DFT results

Crystal; Symmetry; Case; measured; Method; Remark; Result
orthorhombic Na2PbI4; Cmmm; tin incorporated on the lead sublattice (Sn(Pb)), 12.5% Sn doping; -; HSE06; -; "calculated largest energy gap near the Fermi level 3.225 eV; calculated energy gap between occupied and unoccupied states 3.225 eV"
triclinic Cs3CuF6; P-1; neutral vacancy on the fluorine sublattice (V(F)) (site 3 of 3), calculated in a cell of 30 atoms; -; HSE06; doubtful; calculated largest energy gap near the Fermi level 2.439 eV
rutile MgF2; P42/mnm; under -1% of biaxial strain in the (001) plane; unstrained MgF2 (P42/mnm): band gap = 12.0 eV; r2SCAN; -; "calculated largest energy gap near the Fermi level 8.069 eV; calculated energy gap between occupied and unoccupied states 8.069 eV"
cubic CsLiSeO4; F-43m; -; -; PBEsol; -; "calculated largest energy gap near the Fermi level 4.130 eV; calculated energy gap between occupied and unoccupied states 4.130 eV"
wurtzite InSb; P63mc; Cd substituting for In, 12.5% Cd; undoped InSb (F-43m): band gap = 0.16 eV; HSE06; -; "calculated largest energy gap near the Fermi level 0.259 eV; calculated energy gap between occupied and unoccupied states 0.000 eV"
ilmenite-type ZnSiO3; -; magnesium incorporated on the silicon sublattice (Mg(Si)), on 1 of 14 sublattice sites; -; HSE06; -; "calculated largest energy gap near the Fermi level 5.174 eV; calculated energy gap between occupied and unoccupied states 0.000 eV; net spin magnetic moment per cell 2 μB; maximum atom-resolved spin moment 0.172 μB"
zircon LuVO4; -; niobium incorporated on the lutetium sublattice (Nb(Lu)), on 1 of 6 sublattice sites; undoped LuVO4 (I41/amd): band gap = 3.8 eV (single crystal); HSE06; -; "calculated largest energy gap near the Fermi level 3.677 eV; calculated energy gap between occupied and unoccupied states 0.646 eV"
Li2TiF6; P-31m; O substituting for F, 16.7% O; -; HSE06; doubtful; calculated largest energy gap near the Fermi level 3.351 eV
orthorhombic Zn2VO4; Imma; lithium incorporated on the zinc sublattice (Li(Zn)) (4-fold site), on 1 of 8 sublattice sites; -; r2SCAN+D3(BJ)-ATM; -; "calculated largest energy gap near the Fermi level 0.223 eV; calculated energy gap between occupied and unoccupied states 0.000 eV"
monoclinic YSeO3F; P2_1/c; sulfur incorporated on the selenium sublattice (S(Se)), on 1 of 4 sublattice sites; -; HSE06; -; "calculated largest energy gap near the Fermi level 5.518 eV; calculated energy gap between occupied and unoccupied states 5.518 eV"
monoclinic Sn3Si5Ge8; Pm; antimony incorporated on the tin sublattice (Sb(Sn)) (site 1 of 3), on 1 of 6 sublattice sites; -; HSE06; -; "calculated largest energy gap near the Fermi level 0.282 eV; calculated energy gap between occupied and unoccupied states 0.000 eV"
Ga3B4P7; I-4m2; Ge substituting for Ga (site 2 of 2), 16.7% Ge; -; r2SCAN+rVV10; -; "calculated largest energy gap near the Fermi level 0.266 eV; calculated energy gap between occupied and unoccupied states 0.000 eV"